First-principles data

| crystal | symmetry | case | theory | remark | V/N [Å³ per atom] | experimental value |
|---|---|---|---|---|---|---|
| Li2SnF6 | #149 | - | MS-B86bl | - | 12.4 | - |
| IrNi3Ag6Al2 | #156 | - | PBEsol | - | 14.5 | - |
| Pb4Cd2Te5Se | #12 | -3% (001) biaxial strain | r2SCAN | - | 30.9 | - |
| Ga2Te5 | #87 | +1% [100] uniaxial strain | PBEsol | - | 30.4 | - |
| K2CuAuCl6 | #139 | +0.5% (001) biaxial strain | HSE06 | - | 27.7 | - |
| Pt3Pd2In | #70 | -3% (001) biaxial strain | PBEsol | - | 15.2 | - |
| Ba2MoWO8 | #82 | - | PBEsol | - | 16.4 | - |
| Ag2SrO2 | #164 | - | LDA | - | 14.8 | - |
| Nb11W | #71 | at 20 GPa | PET-MAD-S 1.6 (machine-learned potential) | - | 15.8 | - |
| Ba2UNiO6 | #225 | - | r2SCAN | - | 14.5 | - |
| BaSiO3 | #19 | +2.4% (001) biaxial strain | rigid-ion Morse (force field) | - | 16.9 | - |
| Ca3Nb2TiO9 | #164 | - | HSE06 | - | 12.2 | - |
| ZrAu7 | #225 | - | OFR2 | - | 17.7 | - |
| Sr2Ir4InGe3 | #115 | - | HSE06 | - | 19.4 | - |
| ZrTaCoNi3 | R3m | - | SevenNet-0 (machine-learned potential) | - | 13.4 | - |
| anti-ThCr2Si2-type Gd2BiO2 | - | -1% (001) biaxial strain | CHGNet 0.3.0 (machine-learned potential) | - | 20.7 | - |
| trirutile Ta2VO6 | - | - | MACE-MPA-0 (machine-learned potential) | not the ground state | 12.0 | volume 11.05 Å³/atom (diffraction) |
| Ti3Sn2N5 | #12 | -2% (010) biaxial strain | r2SCAN | - | 12.1 | - |
| BaMgAgGa | #160 | - | r2SCAN | - | 28.4 | - |
| CBr2S4 | #33 | - | r2SCAN+rVV10 | - | 23.5 | - |
| In2HfC | P63/mmc | - | HSE06 | - | 18.7 | - |
| Al3Y3AgCuCd | #174 | - | PBEsol | - | 20.3 | - |
| Sc5As4S | I4/mmm | - | PBEsol | - | 19.3 | - |
| Ga2PSb | #156 | P3m1 atomic arrangement with 12% mixed pairs | SevenNet-0 (machine-learned potential) | - | 25.1 | - |